With PET-OMat-S (machine-learned potential), we obtain for MoTaCN [P-6, #174] a volume per atom of 11.4 Å^3/atom.
Calculations on trigonal Te [P3121] with optB88-vdW yield a polycrystalline shear modulus in the Voigt-Reuss-Hill approximation of 25.01 GPa, a Young's modulus E in the Hill approximation of 63.35 GPa, an elastic stiffness constant C11 of 66.35 GPa, an elastic stiffness constant C12 of 16.82 GPa, an elastic stiffness constant C13 of 46.28 GPa and an elastic stiffness constant C33 of 93.45 GPa. In the lab, it shows a shear modulus of 16.7 GPa (polycrystal, 298 K), a Young's modulus of 39 GPa, a C11 of 32.7 GPa (trigonal, single crystal), a C12 of 9 GPa (single crystal, 293 K, ultrasonic), a C13 of 24.9 GPa (trigonal, single crystal, constant electric field) and a C33 of 71 GPa (single crystal).
With r2SCAN meta-GGA, we obtain for BiV3Ag2O8 [P2/c, #13] a maximum local spin moment of 1.760 μB.
With GFN1-xTB (tight binding), we obtain for germanium-IV a volume per atom of 22.6 Å^3/atom. Experiment gives Ge (Fd-3m) a volume of 22.63 Å³/atom (diffraction).
With MACE-MPA-0 (machine-learned potential), we obtain for PdSe [P42/m] a volume per atom of 20.9 Å^3/atom. Experiment gives PdSe (P42/mbc) a volume of 19.50 Å³/atom (153 K, diffraction).
With r2SCAN meta-GGA, we obtain for WFe3Li4O8 [R-3m, #166] a magnetic moment of 0.25 μ_B/atom.
With GFN1-xTB (tight binding), we obtain for Bi2SnSe4 [Cccm, #66] a volume per atom of 25.5 Å^3/atom.
Calculations on SnNbPb2O6 [I4/m, #87] with MACE-MPA-0 (machine-learned potential) (remark: without LO-TO splitting) yield a maximum zone-center phonon frequency (no LO-TO splitting) of 477 cm^-1.
With DFT-LDA, we obtain for Al3P5N8 [Pmm2, #25] a density of electronic states g(E) within roughly 0.4 eV on either side of the Fermi level of 0.264 states/eV per atom.
With GGA-PBEsol, we obtain for a 2D slab of molybdenum dioxydibromide an ionization energy of 6.96 eV.
With GGA-PBE, we obtain for SiGe [Imm2, #44] (+1% isotropic strain within the (001) plane) (remark: doubtful: the gap is so narrow that the bands may be crossed or inverted) a theoretical minimum vertical band gap of 0.150 eV.
With GGA-PBEsol, we obtain for AlIn3N4 [Pm, #6] (+2% uniaxial deformation along [100], cell otherwise fixed) (remark: doubtful: the gap is so narrow that the bands may be inverted) a m_e* of 0.05 m_e.
Calculations on Zn6K2O7 [P42/mnm, #136] (+0.75% isotropic strain within the (100) plane) with HSE06 hybrid DFT yield a theoretical minimum vertical band gap of 2.504 eV.
Calculations on PtNi3Si4 [R3] with GGA-PBEsol yield a volume per atom of 12.1 Å^3/atom.
With DFT-LDA, we obtain for NbW2VS8 [Pmm2, #25] (+2% [100] uniaxial strain) a density of electronic states g(E) within roughly 0.4 eV on either side of the Fermi level of 0.394 states/eV per atom and a maximum local spin moment of 0.000 μB.
Calculations on wurtzite zinc monosulfide with GGA-PBE yield a crystallographic density D_x of 4.017 g/cm3, a mean nearest-neighbour distance of 2.355 angstrom, a lattice parameter a of 3.842 angstrom, a lattice parameter c of 6.301 angstrom and an average Zn-site bond length (4 nearest neighbors) of 2.356 angstrom. In experiments on it, the density is 4.09 g/cm³ (wurtzite 2H, X-ray density) and a = 3.84, c = 6.28 Å (wurtzite).
Calculations on SnHfSr2O6 [P4/m, #83] (-1% isotropic strain within the (001) plane) with GGA-PBEsol yield an energy relative to the unstrained structure of 2.709 meV per atom and an average in-plane stress (σ_xx + σ_yy)/2 (tensile > 0) of -3.102 GPa.
With r2SCAN meta-GGA, we obtain for a 2D slab of Mo2W2Se3STe4 (biaxial in-plane strain ε = +1.5%) a hole eff. mass (directional harmonic avg.) of 3.719 m_e, an energy relative to the unstrained structure of 5.689 meV per atom and a mean in-plane stress (σ_xx + σ_yy)/2 (negative in compression) of 1.835 N/m.
With RPBE, we obtain for L12 Zn3Mn ((111)-layered antiferromagnetic order) a magnetic moment of 0.00 μ_B/atom.
With GGA-PBEsol, we obtain for In2NSb [R3m, #160] a crystallographic density D_x of 6.483 g/cm3, a mean nearest-neighbour distance of 2.345 angstrom, a lattice parameter a of 3.858 angstrom, a lattice parameter c of 21.79 angstrom and an average N-site bond length (4 nearest neighbors) of 2.252 angstrom.
With GGA-PBE, we obtain for SnHgSeTe [Ima2, #46] (under 6 GPa pressure) a volume per atom of 24.9 Å^3/atom.
Calculations on MoCrN2 [P-3m1, #164] (ordering with P-3m1 symmetry, 62% of pairs unlike) with WC (remark: doubtful: the cells may differ in a second way, such as a distortion that only some of them made, so their differences needn't come from the stated change) yield a density of electronic states g(E) within roughly 0.4 eV on either side of the Fermi level of 0.612 states/eV per atom.
Calculations on boron nitride [P-6m2, #187] (-1.6% isotropic strain within the (0001) plane) with r2SCAN+rVV10 (remark: without LO-TO splitting) yield a maximum zone-center phonon frequency (no LO-TO splitting) of 1458 cm^-1. In experiments on unstrained BN (hexagonal, AA' stacking, P63/mmc), the highest zone-centre phonon is 1366 cm⁻¹ (Raman spectroscopy).
With r2SCAN+D4, we obtain for Bi3AsSe3Te3 [R3m, #160] a theoretical band gap of 0.39 eV.